Calculated properties

- NbNiP in Pnma: r2SCAN meta-GGA lattice vibrational free energy at 50 K 44 meV/atom, lattice vibrational free energy at 100 K 43 meV/atom, lattice vibrational free energy at 200 K 31 meV/atom, lattice vibrational free energy at 298 K 9 meV/atom, lattice vibrational free energy at 600 K -97 meV/atom, lattice vibrational free energy at 1000 K -296 meV/atom
- Cs3Er2Br9 in R-3c: r2SCAN+rVV10 and r2SCAN Froehlich coupling parameter of the electron polaron 8.48, Fröhlich coupling constant α for holes 6.47, effective longitudinal optical phonon frequency 14 meV
- MgHg2Se3 in Imm2: r2SCAN+rVV10 calculated band gap 0.49 eV
- NaLi2Sb in Fm-3m: r2SCAN meta-GGA cv at 298 K 0.573 kJ/(kg K)
- Ca2B2O5 in P21/c, electrons: r2SCAN with spin–orbit coupling thermoelectric power (TEP) at 900 K with doping of 1e+18 per cubic centimetre -558 μV K⁻¹, thermoelectric power (TEP) at 900 K with doping of 1e+19 per cubic centimetre -361 μV K⁻¹, thermoelectric power (TEP) at 900 K with doping of 1e+21 per cubic centimetre -56 μV K⁻¹
- SmCu3Fe4O12 in Im-3: r2SCAN+U atomic volume 10.1 Å³/atom [lab value: volume 10.03 Å³/atom (100 K, diffraction)]
- MgSnTeO6 in P321: r2SCAN meta-GGA (remark: without LO-TO splitting) highest-frequency Γ mode without LO–TO splitting 792 cm^-1
- beta-PbO in Pbcm: r2SCAN+rVV10 average Pb vibrational frequency ωav 90 cm^-1, average O vibrational frequency ωav 341 cm^-1
- Ca2Hf7O16 in R-3: r2SCAN meta-GGA lattice vibrational free energy at 50 K 65 meV/atom, lattice vibrational free energy at 100 K 63 meV/atom, lattice vibrational free energy at 200 K 54 meV/atom, lattice vibrational free energy at 298 K 37 meV/atom, lattice vibrational free energy at 600 K -51 meV/atom, lattice vibrational free energy at 1000 K -223 meV/atom
- GeAsSe in Pnna, electrons: r2SCAN with spin–orbit coupling thermoelectric power (TEP) at room temperature with doping of 1e+18 per cubic centimetre -531 μV K⁻¹, thermoelectric power (TEP) at room temperature with doping of 1e+19 per cubic centimetre -336 μV K⁻¹, thermoelectric power (TEP) at room temperature with doping of 1e+20 per cubic centimetre -167 μV K⁻¹, thermoelectric power (TEP) at room temperature with doping of 1e+21 per cubic centimetre -56 μV K⁻¹
- Y3GaS6 in Cmc21: r2SCAN meta-GGA elastic stiffness C44 25.4 GPa, elastic stiffness C55 27.0 GPa, elastic stiffness C66 24.8 GPa
- YMn8Fe4 in Cm: r2SCAN meta-GGA Y RMS displacement per axis at 0 K 0.039 Å, Mn RMS displacement per axis at 0 K 0.043 Å, Fe RMS displacement per axis at 0 K 0.041 Å
- Ba4Mg(CN2)4F2 in P21/c: r2SCAN meta-GGA rms displacement of F along the a axis at 298 K 0.115 Å, F rms displacement from equilibrium along b, ⟨u_b²⟩^(1/2), at 298 K 0.111 Å, r.m.s. amplitude of thermal vibration of F along the c-axis at T = 298 K 0.112 Å
- Sr2HfZrO6 in Fm-3m, free carriers (electrons): HSE06 with spin–orbit coupling thermoelectric power (TEP) at room temperature with doping of 1e+18 per cubic centimetre -492 μV K⁻¹, thermoelectric power (TEP) at room temperature with doping of 1e+19 per cubic centimetre -298 μV K⁻¹, thermoelectric power (TEP) at room temperature with doping of 1e+20 per cubic centimetre -132 μV K⁻¹, thermoelectric power (TEP) at room temperature with doping of 1e+21 per cubic centimetre -43 μV K⁻¹
- ordered Mg0.5Hg0.5Se in R3m: r2SCAN+rVV10 Mg RMS displacement per axis at 0 K 0.062 Å, Hg RMS displacement per axis at 0 K 0.050 Å, Se RMS displacement per axis at 0 K 0.048 Å
- MgCdGe2As4 in I-4: r2SCAN+rVV10 and r2SCAN vibrational frequency with the highest IR intensity 299 cm^-1, maximum IR mode intensity 706 km/mol, total infrared intensity 1555 km/mol, max. polar LO freq. 314 cm^-1